Simulation summary

[SevenNet-l3i5 (machine-learned potential)] Pb₃SiO (No. 221): formation energy = 0.0 eV/atom
[DFT-PBE] Hf5SiN8 (R-3m): density = 9.773 g/cm³, mean distance to the nearest neighbour = 2.046 Å, lattice constant a = 6.362 Å, lattice constant c = 15.02 Å, mean distance from the Hf site to its first shell of neighbours = 2.148 Å
[r2SCAN+rVV10] Zn3HgTe4 (R3m) (remark: doubtful: it includes the strain energy of another functional's geometry): formation energy = -0.4 eV/atom
[SCAN] Co₃Fe (No. 221): volume = 11 Å³/atom
[HSE06@PBE] In₂Al₅BN₈ (No. 156), under an applied pressure of 3 GPa: calculated smallest direct gap = 2.109 eV
[DFT (LDA)] WC-type MoN (P-6m2), +0.8% biaxial strain in the (0001) plane: density of states within about 0.2 eV of the Fermi level = 0.528 states/eV per atom, mean Fermi velocity = 6.370 10⁵ m/s, energy relative to the unstrained cell = 2.741 meV/atom, mean in-plane stress, positive in tension = 5.369 GPa
[DFT-r2SCAN] WVS₄, sheet (remark: without LO-TO splitting): highest zone-center phonon frequency = 426 cm-1
[HSE06@PBE] BaZrO₂Se (No. 123): calculated band gap = 3.1 eV
[SevenNet-0 (machine-learned potential)] NaNbO2S (P4/mmm), at 15 GPa: volume = 14 Å³/atom
[DFT-PBEsol] MgScLuO₄ (No. 107): lowest optical phonon at the zone centre (negative if imaginary) = -210.6 cm⁻¹, mean electronic relative permittivity = 4.943
[SevenNet-0 (machine-learned potential)] ordered MgSe₀.₅Te₀.₅ (No. 31): lowest optical phonon at the zone centre (negative if imaginary) = 44.35 cm⁻¹
[DFT-PBEsol] 15R-SiC (R3m): volume = 10 Å³/atom; vs measured: SiC (P3m1): volume = 10.34 Å³/atom (diffraction)
[DFT-PBE] SnGeSiTe₆ (No. 9): formation energy = 0.0 eV/atom
[DFT-PBEsol] PdSe (No. 84), ε = +2% along [100], all other strain components zero: mean distance to the nearest neighbour = 2.446 Å, shortest distance from Pd to its first shell of neighbours = 2.439 Å, longest distance from Pd to its first shell of neighbours = 2.475 Å
[DFT-HSE06] Ag₂BiNbO₆ (No. 148), under an applied pressure of 2 GPa (remark: doubtful: the step to a band edge, which was taken from another method's bands, may not hold here): calculated smallest direct gap = 1.342 eV
[DFT (LDA)] CdZnGe₄O₁₀ (No. 38), (001)-plane biaxial strain: -2.4% (remark: doubtful: it relaxed to a cell whose proportions differ from the given one's by over 8%): volume = 11 Å³/atom
[optB86b-vdW] Pb2ZrTiO6 (I4/m): hole mass (harmonic mean over directions) = 0.675 m_e
[DFT-PBE] monoclinic BaBiO₃ (No. 12), (100) in-plane biaxial strain of +3%, no out-of-plane cell relaxation (remark: doubtful: the gap is so narrow that the bands may be crossed or inverted): calculated band gap = 0.1 eV
[DFT-PBE] alpha-MoSi₂ (remark: without LO-TO splitting): highest zone-center phonon frequency = 425 cm-1; vs measured: highest zone-centre phonon = 440 cm⁻¹ (Raman scattering)
[DFT-PBEsol] ordered Hg₀.₅Zn₀.₅Te (No. 160) (remark: without LO-TO splitting): highest zone-center phonon frequency = 174 cm-1
[HSE06@PBE] CdI₂, sheet: electron affinity = 3.6 eV
[DFT-PBE] HfSnO4 (P-4m2), on the lattice of HfTiO4: mean distance to the nearest neighbour = 2.019 Å, mean distance from the Sn site to its 4 nearest neighbours = 2.024 Å
[PBEsol+D3(BJ)] ordered Cs₀.₅Li₀.₅Au (No. 123), under an applied pressure of 2 GPa (remark: doubtful): density of states within about 0.2 eV of the Fermi level = 0.123 states/eV per atom
[DFT-PBE] LiPd₂FeO₄ (No. 12): density of states within about 0.2 eV of the Fermi level = 0.490 states/eV per atom, spin polarisation near the Fermi level = -26.47 %, largest spin moment on one atom = 1.957 μB